First-principles data

- Al2HgS4 (space group Pc, no. 7): r²SCAN+rVV10 calculated band gap 2.64 eV
- In31MnAs31Se (space group Cm, no. 8): r²SCAN+rVV10 calculated band gap 0.12 eV
- MgPbCaTe3 (space group P3m1, no. 156): HSE calculated band gap 1.60 eV
- PdFe (space group P-3m1, no. 164): r²SCAN calculated band gap 0.00 eV
- CuYS2 (space group Pnma, no. 62): r²SCAN calculated band gap 1.90 eV
- LiTbP4O12 (space group C2/c): HSE (remark: 4f levels left out) calculated band gap 8.11 eV
- Ga2Zr3 (space group P4/mbm, no. 127): r²SCAN calculated band gap 0.00 eV
- AlFePt2 (space group I4/mmm, no. 139): r²SCAN calculated band gap 0.00 eV
- PdSe (space group P42/mmc): HSE calculated band gap 0.00 eV; vs experimental value: PdSe (P42/m): band gap = 0.2 eV (thermal gap)
- Pb3SiO5 (space group P21, no. 4): G0W0 with spin-orbit coupling calculated band gap 3.58 eV
- Nb2Li5NaSi8O24 (space group P1, no. 1): r²SCAN calculated band gap 4.71 eV
- Mo7UBa24O48 (space group P-1, no. 2): r²SCANh calculated band gap 3.42 eV
- BiSi3Te6 (space group C2/m): HSE calculated band gap 1.39 eV
- Lu3O4HSe (space group R-3m, no. 166): G0W0 with spin-orbit coupling calculated band gap 3.51 eV
- Al3CuY2 (space group P63/mmc, no. 194): r²SCAN calculated band gap 0.00 eV
- AlGaCu2O4 (space group R-3m, no. 166): HSE calculated band gap 2.88 eV; vs experimental value: CuAl0.5Ga0.5O2 (alloy, R-3m): band gap = 2.84 eV (optical absorption)
- Au7Cu11Si2 (space group Cm, no. 8): r²SCAN calculated band gap 0.00 eV
- Th5Y5La5H4O20F6 (space group Cm, no. 8): HSE calculated band gap 5.61 eV
- InGaAl2O6 (space group C2/c): HSE calculated band gap 3.56 eV
- PbAs2O6 (space group P21/m, no. 11): G0W0 with spin-orbit coupling calculated band gap 5.30 eV
- NaCa3IrO6 (space group R-3c): r²SCAN calculated band gap 0.28 eV
- GaNb2Si3 (space group C2, no. 5): r²SCAN calculated band gap 0.00 eV
- SrPb2Cd2S3F4 (space group P-4m2): r²SCAN calculated band gap 2.23 eV
- Pt3Se2S4 (space group P3m1, no. 156): HSE calculated band gap 0.76 eV
- GaBeSiN3 (space group Cc, no. 9): HSE calculated band gap 5.80 eV
- Au2Pt3Nb3 (space group P42/n, no. 86): r²SCAN calculated band gap 0.00 eV
- Nb4Zr4CuLi11Te8O48 (space group P1, no. 1): r²SCANh calculated band gap 1.61 eV
- Ag2Pt6LuNaB2 (space group P6/mmm, no. 191): r²SCAN calculated band gap 0.00 eV
- CaO (space group P63/mmc, no. 194): HSEsol calculated band gap 4.55 eV; vs experimental value: CaO (rocksalt, Fm-3m): band gap = 6.9 eV
- HfAl2MgN4 (space group R-3m, no. 166): HSE calculated band gap 2.90 eV
- HfSn3O8 (space group Pmmm): HSE calculated band gap 3.19 eV
- Al2BeO4 (space group Pnma, no. 62): DD-RSH-CAM calculated band gap 10.40 eV; vs experimental value: band gap = 9.0 eV (single crystal, 300 K, estimate from VUV reflection and luminescence excitation spectra)